Calculated properties

| formula | symmetry | case | theory | remark | result | experimental value |
|---|---|---|---|---|---|---|
| orthorhombic NiV2O6 (nickel vanadium oxide) | Amm2 | tin-for-vanadium substitution (7-fold site), substituted fraction x = 1/8 | r2SCAN | doubtful: the moment doesn't fit the electron count, so bands are partly filled on this k-mesh | total spin magnetic moment of the cell 7.562 Bohr magnetons; largest single-site spin moment (m_max) 1.635 Bohr magnetons | - |
| rhombohedral Y4RuIr2 intermetallic | R-3m | (0001) surface plane, thickness t = 15.5 Å | BLYP | - | electron work function 1.83 eV | - |
| Bi5Sb7 | - | (010) film, about 13 Å thick ({11-20} on the underlying hexagonal axes) | HSE06 | - | ionization potential (IP) 4.48 eV | - |
| ZnCr2Se4 | Fd-3m | - | LDA | - | total magnetic moment per atom 0.84 μ_B/atom | saturation moment per atom 0.8571 μB (spinel, 2 K, magnetisation) |
| orthorhombic LuB2C | Pbam | - | vdW-DF-C09 | - | density of states N(E) averaged over approximately EF ± 0.4 eV 0.186 states/eV per atom | - |
| tetragonal Zr5GaIn2 intermetallic | I4/mcm | - | r2SCAN | - | ΔHf -0.45 eV/atom | - |
| tetragonal Zr6AuAg intermetallic | I4/mmm | (100) surface plane, thickness t = 4.5 Å | HSE06 | doubtful: it includes the strain energy of another functional's geometry | E_surf 1.55 J/m² | - |
| triclinic LaPd8In2 intermetallic | P-1 | - | r2SCAN | - | unit-cell parameter a 4.178 angstrom; b lattice parameter 6.544 angstrom; c lattice constant 7.562 angstrom; crystallographic density Dx 10.70 g/cm³; average nearest-neighbor distance 2.756 angstrom; minimum distance between any two atoms 2.703 angstrom | - |
| monoclinic Ba2CN2Br2 | C2/m | - | r2SCAN+SOC | - | ΔHf -1.72 eV/atom | - |
| hexagonal BaGaAl intermetallic | P-6m2 | (11-20) surface plane, thickness t = 13.3 Å | r2SCAN | - | density of states N(E) averaged over approximately EF ± 0.2 eV 0.678 states/eV per atom | - |
| monoclinic Fe5Co7Pt2 intermetallic | C2/m | neutral antisite cobalt on the iron sublattice (next to 8 Co), supercell size: 28 atoms | MS1 | - | density of states N(E) averaged over approximately EF ± 0.4 eV 0.606 states/eV per atom; spin polarization near the Fermi level -51.81 %; total spin magnetic moment of the cell 55.82 Bohr magnetons; largest single-site spin moment (m_max) 2.969 Bohr magnetons | - |
| orthorhombic Fe5PtPdNi intermetallic | Pmm2 | - | r2SCAN | - | density of states N(E) averaged over approximately EF ± 0.4 eV 0.654 states/eV per atom; spin polarization near the Fermi level -62.44 %; largest single-site spin moment (m_max) 3.148 Bohr magnetons | - |
| Mn3Cr2Fe3Co3Si5 | R3m | - | r2SCAN | doubtful | crystallographic density Dx 7.066 g/cm³; average nearest-neighbor distance 2.396 angstrom; unit-cell parameter a 7.920 angstrom; c lattice constant 9.780 angstrom; mean nearest-neighbour (NN) distance of chromium for a coordination number of 14 2.593 angstrom; mean nearest-neighbour (NN) distance of cobalt for a coordination number of 14 2.593 angstrom | - |
| trigonal ordered Sc2Co3In0.5Ga0.5 | P-3m1 | - | PBEsol | - | bulk modulus B 139 GPa | - |
| rock salt InP | - | yttrium-for-indium substitution, substituted fraction x = 1/16 | r2SCAN+SOC | doubtful | substitution energy -2.98 eV | - |
| trigonal ordered Ba0.5Sr0.5 | P-3m1 | (10-10) surface plane, thickness t = 11.0 Å | HSE06 | doubtful: it includes the strain energy of another functional's geometry | E_surf 0.32 J/m² | - |